Computed values

orthorhombic SrAl2HfO6 in Imm2 by DFT-PBEsol -> calculated smallest direct gap 4.110 eV
orthorhombic Hf2SiNb2N5 in Immm by DFT-PBEsol -> formation energy -1.24 eV per atom
tetragonal Ca3BN3 in P4/mmm by DFT-r2SCAN -> volume 14.6 Å³ per atom [experiment: volume = 14.78 Å³/atom (diffraction)]
Ge2SSe in R-3m by DFT-PBEsol -> lattice constant a 3.852 Å, lattice constant c 18.84 Å, density 5.273 g/cm³, mean distance to the nearest neighbour 2.703 Å
trigonal CdHgSeTe in P3m1 by DFT-PBE -> lowest optical phonon at the zone centre (negative if imaginary) 22.91 cm⁻¹
orthorhombic Ag4SSe in Amm2 by DFT-PBE (remark: without LO-TO splitting) -> highest zone-center phonon frequency 295 cm⁻¹
tetragonal FeCoNi2Si8 in P4mm by DFT-PBE -> density 4.845 g/cm³, mean distance to the nearest neighbour 2.307 Å, lattice constant a 3.801 Å, lattice constant c 10.84 Å, mean distance from the Fe site to its 8 nearest neighbours 2.318 Å
orthorhombic GaB3Sb4 in Amm2 by DFT-r2SCAN (remark: doubtful: the gap is so narrow that the bands may be crossed or inverted) -> calculated smallest direct gap 0.191 eV
AgSi2 in I4/mcm, on the lattice of CuSi2 by DFT-r2SCAN -> calculated band gap 0.00 eV
cubic perovskite SrTiO3, lattice parameters set to BaTiO3 values by DFT-PBE -> mean electron effective mass 0.62 electron masses [experiment: SrTiO3 (Pm-3m): electron mass = 1.5 mₑ (a cyclotron mass, at a low temperature, by quantum oscillations, on electron-doped single crystals)]
rutile NbO2 in P42/mnm by RPBE -> density of states within about 0.2 eV of the Fermi level 0.540 states/eV per atom
Au2CuInSn4 in P2/m by PET-OMat-S (machine-learned potential) -> volume 24.3 Å³ per atom